As measured, CdO (rocksalt, Fm-3m) has a highest zone-centre phonon of 262 cm⁻¹ (infrared measurements).
Task: estimate the r²SCAN result for rhombohedral CdO (space group R3m) (remark: without LO-TO splitting).
Answer: highest Γ-point phonon frequency 460 cm^-1

Task: estimate the HSE result for orthorhombic B$_3$P$_2$Sb (space group Imm2) (ε = +3.6% along [100], all other strain components zero).
Answer: theoretical energy gap 1.22 eV

Task: estimate the evGW0@PBEsol result for MgZn2Te3 (space group P-4m2).
Answer: theoretical energy gap 2.64 eV

Task: estimate the HISS result for rhombohedral La$_2$Ir$_3$Ga (space group R-3m).
Answer: theoretical energy gap 0.00 eV

Task: estimate the GGA-PBEsol result for rhombohedral Pd$_3$Se$_2$ (space group R32) (2.5 GPa) (remark: without LO-TO splitting).
Answer: highest Γ-point phonon frequency 235 cm^-1

Q: What does rVV10 give for PdS6F2 (space group C2/m)?
A: The volume per atom is 19.9 Å³/atom.

Task: estimate the GGA-PBEsol result for monoclinic B$_5$P$_2$AsBi$_2$ (space group C2) (20 GPa).
Answer: lowest zone-centre optic mode frequency (negative when imaginary) 125.1 cm^-1, relative permittivity ε$_r$ (electronic contribution, averaged over directions) 12.24 and direction-averaged n(0) 3.499

Task: estimate the EDIP (force field) result for hexagonal diamond Si (-0.75% equibiaxial strain in (0001)).
Answer: elastic strain energy 1.568 meV per atom and average in-plane stress (tensile positive) -1.690 GPa

Q: What does WC give for tetragonal Zn$_3$Ir (space group I4/mmm) (keeping the Zn$_3$Al lattice)?
A: The theoretical energy gap is 0.00 eV.

Task: estimate the PET-OMat-S (machine-learned potential) result for Mn2AlGe (space group I4mm).
Answer: c$_{44}$ 66.92 GPa, ν$_{VRH}$ 0.249, polycrystalline longitudinal sound velocity 6.167 km s⁻¹, isotropic aggregate V$_S$ 3.563 km s⁻¹ and Debye temperature from elastic constants 491.9 K

When unstrained CdSe (P63mc) is measured, the volume is 28.05 Å³/atom (diffraction).
Q: What does HSE give for zinc-blende CdSe (+1% equibiaxial strain in (110))?
A: The volume per atom is 29.4 Å³/atom.

Task: estimate the GGA-PBEsol result for monoclinic Cs$_2$Rb$_3$KAt$_6$ (space group Cm).
Answer: volume per atom 53.3 Å³/atom

Q: What does LDA give for tetragonal TiMnAlGa (space group I4/mmm)?
A: The N(E) within ~0.4 eV of E$_F$ is 0.716 states/eV per atom, the spin polarisation near the Fermi level is -8.43 % and the largest atomic spin magnetic moment is 2.603 μB.

Q: What does r²SCAN give for tetragonal MgAgZn$_2$ (space group I-4m2)?
A: The c$_{13}$ is 74.96 GPa, the c$_{33}$ is 80.27 GPa, the c$_{44}$ is 39.63 GPa, the direction-averaged ω$_p$ is 7.502 eV, the ħω_p,ab is 7.698 eV and the ω$_p$ ∥ c is 7.092 eV.

As measured, unstrained GaSb (zincblende, F-43m) has a band gap of 0.81 eV (4 K).
Task: estimate the r²SCAN result for zinc-blende GaSb (under +2.25% shear between [110] and [001]).
Answer: theoretical energy gap 0.33 eV

Q: What does LDA give for Ba2SrO3 (space group Immm)?
A: The electron effective mass is 0.50 m_0.